First-principles data

crystal, space group, system, experiment, theory, remark, result
Ge2 N4 Si1, #11, +3% shear strain between [001] and [010], -, PBE, -, hole eff. mass (directional harmonic avg.) 1.390 m0; E_strained − E_unstrained 2.529 meV/atom; shearing stress 2.249 GPa
Ge1 O8 Ti2 V1, #35, on the lattice of HfTi2VO8, -, PBE, -, net spin moment 0.1 μ_B/atom
chalcopyrite-type LiPN2, -, -0.5% biaxial strain in the (001) plane, -, PBE, -, conduction-band effective mass 0.45 m0
TiGeSi, Fdd2, +0.5% uniaxial strain along [010], -, PBEsol, -, average volume per atom 15 Å^3/atom
Co3 Ni1 Si8, #166, -, -, MS2, -, "near-Fermi-level density of states (DOS, window half-width ≈ 0.4 eV) 0.263 states/eV per atom"
CdI2-type PtSe2, -, -1% biaxial strain in the (0001) plane, unstrained PtSe2 (P-3m1): volume 20.18 Å³/atom (diffraction), vdW-DF-cx, -, average volume per atom 20 Å^3/atom
As1 Cl1 F4 Sn4, #8, -, -, MS2, -, hole eff. mass (directional harmonic avg.) 0.421 m0
Lu2 O7 Si2, #12, -1.2% uniaxial strain along [100], "unstrained Lu2 O7 Si2 (C2/m): volume 12.51 Å³/atom (293 K, diffraction)", PBEsol, -, average volume per atom 13 Å^3/atom
3R-MoSe2, -, -1% biaxial strain in the (0001) plane, -, LDA, -, E_strained − E_unstrained 3.065 meV/atom; mean biaxial stress (tension positive) -2.386 GPa
Bi1 Ge1 Sb1 Te4, -, "nanosheet, +1.5% uniaxial strain along a shortest lattice vector", -, PBE, -, IP 5.1 eV
Ba1 Cd2 Sb2, #164, -, -, CHGNet 0.3.0 (machine-learned potential), -, bulk modulus B0 15 GPa
Hg2ZnS3, P3m1, -, -, MACE-MPA-0 (machine-learned potential), -, softest optical mode frequency at q = 0 (negative if unstable) 24.64 cm⁻¹
Cr5B2Si, I4/mcm, -, -, r2SCAN, -, mass per unit volume 6.467 g/cm^3; average nearest-neighbor distance 2.111 angstrom; lattice parameter along the a axis 5.553 angstrom; c 10.31 angstrom; avg. 1NN shell distance (Cr site) 2.305 angstrom
monoclinic Sr2ZnWO6, -, -0.75% uniaxial strain along [010], -, PBEsol, -, E_strained − E_unstrained 0.385 meV/atom; uniaxial stress (tension positive) -1.183 GPa
Hf1 O4 Si1, #65, -2% biaxial strain in the (001) plane, -, PBE, -, softest optical mode frequency at q = 0 (negative if unstable) 126.6 cm⁻¹
O6 Re1 W1, #123, -, -, r2SCAN, doubtful: it includes the strain energy of another functional's geometry, formation energy per atom -1.9 eV per atom
Hf1 Mg2, #227, -, -, MACE-MPA-0 (machine-learned potential), -, formation energy per atom 0.2 eV per atom
3R-MoS2, R3m, at 2 GPa, "MoS2 (P63/mmc) at ambient pressure: highest zone-centre phonon 470 cm⁻¹ (300 K, infrared reflectivity)", GFN1-xTB (tight binding), doubtful: it relaxed to a cell whose proportions differ from the given one's by over 8%; without LO-TO splitting, highest phonon wavenumber at q = 0 (without LO–TO splitting) 410 cm⁻¹
SiO2, Fddd, -, "SiO2 (P42/mnm): optical gap 8.75 eV (single crystal, 290 K, optical absorption threshold)", PBE0, -, calculated smallest direct gap 8.270 eV
O3-NaCoO2, #166, +1.6% uniaxial strain along [1-100], -, HSE06, -, calculated bandgap energy 4.0 eV
Ta3W2Ru5, P2/m, "+2% biaxial strain in the (001) plane, other dimensions held", -, PBE, doubtful, E_strained − E_unstrained 21.18 meV/atom
As3 Ga3 In2 P2, #8, +1.5% biaxial strain in the (010) plane, -, MACE-MPA-0 (machine-learned potential), -, average volume per atom 25 Å^3/atom
NbTiAlC, P3m1, -, -, PBE, doubtful: it includes the strain energy of another functional's geometry, formation energy per atom -0.7 eV per atom
ordered Hf0.5Zr0.5O2, #115, -, -, SevenNet-0 (machine-learned potential), -, average volume per atom 11 Å^3/atom
Al2 Bi1 La1 O6, #121, -, -, r2SCAN, -, conduction-band effective mass 0.31 m0
I6 Ni1 Ru1, -, nanosheet, -, PBEsol, -, IP 5.2 eV
K2 Te1, #225, -1% biaxial strain in the (110) plane, -, PBE, -, E_strained − E_unstrained 0.695 meV/atom; mean biaxial stress (tension positive) -0.242 GPa
Al2 Li1 Na1 O4, #7, -, -, revPBE+D3(BJ), doubtful: it includes the strain energy of another functional's geometry, formation energy per atom -2.6 eV per atom
ordered Sn0.5Si0.5O2, #5, +1.5% biaxial strain in the (100) plane, -, SevenNet-0 (machine-learned potential), -, average volume per atom 19 Å^3/atom
SnSi3O8, C2, -, -, rigid-ion Morse (force field), -, bulk modulus B0 10 GPa
epsilon-Ti2N, -, "-2.4% biaxial strain in the (001) plane, other dimensions held", -, rSCAN, -, calculated bandgap energy 0.0 eV
Fe6PtCo, P4/mmm, +3% biaxial strain in the (110) plane, -, EAM (force field), -, average volume per atom 12 Å^3/atom